How well do first-principles methods describe Tb2Pd2Pb (P4/mbm)?

Volume
- calculated, r²SCAN: 22.41 Å³/atom
- calculated, GGA-PBE: 23.01 Å³/atom
- experiment: 22.15 Å³/atom (diffraction)